Calculated properties

When Ni₇Hg (space group Fm3̄m) is calculated with DFT-r2SCAN (remark: doubtful), the cell volume per atom is 11.8 Å^3/atom.
When L12-ordered CoPt₃ ((110) biaxial strain, ε = +1%) is calculated with DFT-r2SCAN (remark: doubtful: the cells may be in different spin or electronic states, so their differences needn't come from the stated change), the cell volume per atom is 14.6 Å^3/atom. Experiment gives unstrained CoPt3 (Pm-3m) a volume of 14.06 Å³/atom (diffraction).
When Al2SnSe (space group I-42d) is calculated with SevenNet-0 (machine-learned potential), the cell volume per atom is 26.2 Å^3/atom.
When La₂Au₆Al (space group P3̄m1) is calculated with optB88-vdW, the cell volume per atom is 21.8 Å^3/atom.